Calculated properties

| Formula | Space group | System | Method | Remark | Result | experimental value |
|---|---|---|---|---|---|---|
| AlSCl | - | sheet | HSEsol | - | computed largest energy gap near the Fermi level 4.681 eV; computed highest occupied to lowest unoccupied eigenvalue gap 4.681 eV | - |
| huntite-type YAl3B4O12 | - | - | DFT (LDA) | - | computed largest energy gap near the Fermi level 5.325 eV; computed highest occupied to lowest unoccupied eigenvalue gap 5.325 eV | optical gap = 7.29 eV (vacuum-ultraviolet transmission cutoff) |
| tetragonal HfZrO4 (HZO) | I4_1md | neutral V_O center (site 3 of 5), 48-atom cell | BEEF-vdW | - | computed largest energy gap near the Fermi level 2.644 eV; computed highest occupied to lowest unoccupied eigenvalue gap 1.313 eV | - |
| triclinic SiO2 (silicon dioxide) | P1 | Sn_Si center (site 1 of 4), 1 in 16 | DD-r2SCANH | - | computed largest energy gap near the Fermi level 10.04 eV; computed highest occupied to lowest unoccupied eigenvalue gap 10.04 eV | undoped SiO2 (amorphous, fused silica): band gap = 9.0 eV (298 K) |
| monoclinic Cs4In2SeCl9 | Cm | close pair | hybrid DFT (HSE06) | - | computed largest energy gap near the Fermi level 2.495 eV; computed highest occupied to lowest unoccupied eigenvalue gap 2.495 eV | - |
| tetragonal Hg4S2SeTe | I-42m | neutral V_S center, 32-atom cell | evGW@r2SCAN | doubtful | computed largest energy gap near the Fermi level 0.518 eV; computed highest occupied to lowest unoccupied eigenvalue gap 0.518 eV | - |
| rhombohedral MgCdZn4S6 | R3 | - | HISS | - | computed largest energy gap near the Fermi level 3.812 eV; computed highest occupied to lowest unoccupied eigenvalue gap 3.812 eV | - |
| BaSr3O4 | Pm-3m | S substituting for O (next to 6 Sr), 1 in 16 | RS-DDH | - | computed largest energy gap near the Fermi level 4.812 eV; computed highest occupied to lowest unoccupied eigenvalue gap 4.812 eV | - |
| cubic Fr2RbScF6 | Fm-3m | - | hybrid DFT (HSE06) | - | computed largest energy gap near the Fermi level 8.389 eV; computed highest occupied to lowest unoccupied eigenvalue gap 8.389 eV | - |
| monoclinic Hg2Zn2S3Se | Cm | - | hybrid DFT (HSE06) | - | computed largest energy gap near the Fermi level 1.389 eV; computed highest occupied to lowest unoccupied eigenvalue gap 1.389 eV | - |
| monoclinic In2Ga3As3Sb2 | Cm | Sn_As center (site 1 of 3), 1 in 9 | hybrid DFT (HSE06) | - | computed largest energy gap near the Fermi level 0.258 eV; computed highest occupied to lowest unoccupied eigenvalue gap 0.000 eV | - |
| monoclinic W2Se3Te | P2/m | I_Te center, 1 in 4 | HSE06+D3(BJ) | - | computed largest energy gap near the Fermi level 0.893 eV; computed highest occupied to lowest unoccupied eigenvalue gap 0.000 eV | - |
| monoclinic NaNiSO4F | C2/c | - | hybrid DFT (HSE06) | not the ground state | computed largest energy gap near the Fermi level 5.407 eV; computed highest occupied to lowest unoccupied eigenvalue gap 5.407 eV; largest atomic spin magnetic moment 1.777 μB | - |
| delafossite ScCuO2 | R-3m | In substituting for Sc, 14.3% In | PBEsol0 | - | computed largest energy gap near the Fermi level 4.314 eV; computed highest occupied to lowest unoccupied eigenvalue gap 4.314 eV | undoped ScCuO2 (3-layer polytype, R-3m): optical gap = 3.88 eV (powder, UV-vis absorption spectra) |
| triclinic Ag2HPS4 | P1 | Ge_P center, 1 in 4 | hybrid DFT (HSE06) | - | computed largest energy gap near the Fermi level 2.784 eV; computed highest occupied to lowest unoccupied eigenvalue gap 0.000 eV | - |
| orthorhombic Ga2Al5P7 | Imm2 | - | optPBE-vdW | - | computed largest energy gap near the Fermi level 1.667 eV; computed highest occupied to lowest unoccupied eigenvalue gap 1.667 eV | - |
| monoclinic PbBiO2F | P2_1/m | - | hybrid DFT (HSE06) | - | computed largest energy gap near the Fermi level 3.232 eV; computed highest occupied to lowest unoccupied eigenvalue gap 3.232 eV | - |
| K4Ru2OCl10 | I4/mmm | Te substituting for Cl (1-fold site), 1 in 20 | GW (G0W0@r2SCAN) | - | computed largest energy gap near the Fermi level 1.605 eV; computed highest occupied to lowest unoccupied eigenvalue gap 1.605 eV | - |
| chalcopyrite silver gallium diselenide | - | Hf_Ag center, 1 in 8 | hybrid DFT (HSE06) | - | computed largest energy gap near the Fermi level 0.927 eV; computed highest occupied to lowest unoccupied eigenvalue gap 0.000 eV | undoped AgGaSe2 (I-42d): band gap = 1.8 eV |
| WMo2S5Te | - | neutral V_S center (site 5 of 5) in a sheet, 27-atom cell | DFT (PBEsol) | - | computed largest energy gap near the Fermi level 0.959 eV; computed highest occupied to lowest unoccupied eigenvalue gap 0.959 eV | - |
| monoclinic TaCl4 (tantalum tetrachloride) | C2/m | neutral V_Cl center (site 1 of 3), 40-atom cell | r2SCAN+D3(BJ) | - | computed largest energy gap near the Fermi level 0.619 eV; computed highest occupied to lowest unoccupied eigenvalue gap 0.546 eV | - |
| tetragonal Li2TlI3 | P-4m2 | Cd_Tl center, 1 in 4 | DFT (LDA) | - | computed largest energy gap near the Fermi level 1.606 eV; computed highest occupied to lowest unoccupied eigenvalue gap 0.000 eV | - |
| triclinic Hf2Zr2SnS10 | P-1 | - | optB88-vdW | - | computed largest energy gap near the Fermi level 0.673 eV; computed highest occupied to lowest unoccupied eigenvalue gap 0.673 eV | - |
| rhombohedral Mg3InAlO6 | R3m | neutral Mg_i center, 33-atom cell | hybrid DFT (HSE06) | - | computed largest energy gap near the Fermi level 1.645 eV; computed highest occupied to lowest unoccupied eigenvalue gap 1.073 eV | - |
| rhombohedral Mg2STe | R3m | - | SCAN | - | computed largest energy gap near the Fermi level 2.023 eV; computed highest occupied to lowest unoccupied eigenvalue gap 2.023 eV | - |
| monoclinic Zn6S3Se2Te | Cm | Sb_S center (site 2 of 3), 1 in 9 | DD-PBE0 | doubtful: the moment doesn't fit the electron count, so bands are partly filled on this k-mesh | computed largest energy gap near the Fermi level 1.231 eV; computed highest occupied to lowest unoccupied eigenvalue gap 0.000 eV; net spin magnetic moment per cell 0.750 μB; largest atomic spin magnetic moment 0.198 μB | - |
| tetragonal Mg2Cd3Se5 | I-4m2 | - | r2SCAN+rVV10 | - | computed largest energy gap near the Fermi level 1.746 eV; computed highest occupied to lowest unoccupied eigenvalue gap 1.746 eV | - |
| zinc blende gallium(III) nitride | - | Sc_Ga center, 1 in 16 | DD-r2SCANH | - | computed largest energy gap near the Fermi level 3.502 eV; computed highest occupied to lowest unoccupied eigenvalue gap 3.502 eV | undoped GaN (zincblende, F-43m): band gap = 3.3 eV (low temperature) |
| rhombohedral LaHCl2 | R3m | neutral La_i center, 28-atom cell | HSE06+D3(BJ) | - | computed largest energy gap near the Fermi level 4.163 eV; computed highest occupied to lowest unoccupied eigenvalue gap 0.817 eV; net spin magnetic moment per cell 3 μB; largest atomic spin magnetic moment 0.462 μB | - |
| monoclinic Ca4Bi6O13 | Pm | Na_Ca center, 1 in 8 | DD-PBE0 | - | computed largest energy gap near the Fermi level 1.773 eV; computed highest occupied to lowest unoccupied eigenvalue gap 1.694 eV; net spin magnetic moment per cell 1 μB; largest atomic spin magnetic moment 0.216 μB | undoped Ca4Bi6O13 (Amm2): band gap = 2.82 eV (powder, diffuse reflectance) |
| orthorhombic Si3CGe2 | C222_1 | - | DFT (r2SCAN) | - | computed largest energy gap near the Fermi level 0.555 eV; computed highest occupied to lowest unoccupied eigenvalue gap 0.555 eV | - |
| triclinic MgCd2Hg4Te7 | P1 | - | hybrid DFT (HSE06) | - | computed largest energy gap near the Fermi level 0.731 eV; computed highest occupied to lowest unoccupied eigenvalue gap 0.731 eV | - |